Simulation summary

PrCrB₄ in Pbam | r2SCAN meta-GGA | atomic volume: 10.7 A^3/atom
Ca₂Ni₅B₄ in C2/m, non-spin-polarized | r2SCAN meta-GGA | atomic volume: 11.9 A^3/atom
HfTi₂N in C2/m | r2SCAN meta-GGA | atomic volume: 15.1 A^3/atom
MnIr₂ in Cm | r2SCAN+rVV10 | atomic volume: 13.9 A^3/atom
Ag3Ga(PO4)2 in C2/m | r2SCAN meta-GGA | atomic volume: 11.8 A^3/atom
CaAgSn in P-6m2 | r2SCAN meta-GGA | atomic volume: 24.6 A^3/atom
BaZnF₄ in Cmc2₁ | r2SCAN+rVV10 | atomic volume: 14.5 A^3/atom [lab value: volume = 14.79 Å³/atom (10 K, diffraction)]
Y4Ir3Ge in Pmm2 | r2SCAN meta-GGA | atomic volume: 21.9 A^3/atom
Sc2RuAg3 in P4/mmm | r2SCAN meta-GGA | atomic volume: 17.8 A^3/atom
Li₂CuSn in Fm-3m | r2SCAN meta-GGA | atomic volume: 15.2 A^3/atom [lab value: Li2CuSn (F-43m): volume = 15.49 Å³/atom (diffraction)]
A-type Nd₂O₃ | HSE06 hybrid DFT | atomic volume: 15.4 A^3/atom [lab value: Nd2O3 (P321): volume = 15.35 Å³/atom (diffraction)]
LiNbF₆ in R-3 | r2SCAN meta-GGA | atomic volume: 13.3 A^3/atom
Sn in Fm-3m | r2SCAN+rVV10 | atomic volume: 26.8 A^3/atom [lab value: Sn (I41/amd): volume = 27.06 Å³/atom (298 K, diffraction)]
SbAs₃Te₆ in Cm | r2SCAN+rVV10 | atomic volume: 30.5 A^3/atom
Ba₉Bi₄H in I4/m | r2SCAN+rVV10 | atomic volume: 40.7 A^3/atom
La₅CoIn₂ in Pbam | r2SCAN meta-GGA | atomic volume: 31.6 A^3/atom
ThMg3 in P63/mmc | r2SCAN meta-GGA | atomic volume: 25.8 A^3/atom
SmP₃O₉ in C222₁ | r2SCAN+rVV10 | atomic volume: 13.0 A^3/atom
CuPdSbS₃ in P2₁2₁2₁ | r2SCAN meta-GGA | atomic volume: 20.1 A^3/atom
AgHgTeF in Pmma | r2SCAN meta-GGA | atomic volume: 24.2 A^3/atom
La2In in P63/mmc | GGA-PBEsol | atomic volume: 30.9 A^3/atom
BiAl₂Se₄ in P4/nnc | r2SCAN+rVV10 | atomic volume: 27.0 A^3/atom
PtZn2Ga in F-43m | r2SCAN meta-GGA | atomic volume: 14.4 A^3/atom
La2Al7 in P-3m1 | r2SCAN meta-GGA | atomic volume: 21.2 A^3/atom
Nb5Sn in Cmmm | r2SCAN meta-GGA | atomic volume: 18.5 A^3/atom
HoNi₅B₂ in Immm | r2SCAN+rVV10 | atomic volume: 10.8 A^3/atom
Tl in Im-3m, non-spin-polarized | r2SCAN meta-GGA | atomic volume: 30.0 A^3/atom [lab value: Tl (Im-3m): volume = 29.25 Å³/atom (diffraction)]
La₄Ga₆O₁₅ in Ima2 | r2SCAN meta-GGA | atomic volume: 13.6 A^3/atom [lab value: volume = 13.54 Å³/atom (293 K, diffraction)]
CaCr₄C₄ in I4/m | GGA-PBEsol | atomic volume: 10.5 A^3/atom
Ca2CdO3 in P-3m1 | r2SCAN meta-GGA | atomic volume: 13.5 A^3/atom
SrAg2GeS4 in I222 | r2SCAN+rVV10 | atomic volume: 22.1 A^3/atom
6H-perovskite LiBa₃Ir₂O₉ | r2SCAN meta-GGA | atomic volume: 13.8 A^3/atom [lab value: volume = 13.80 Å³/atom (diffraction)]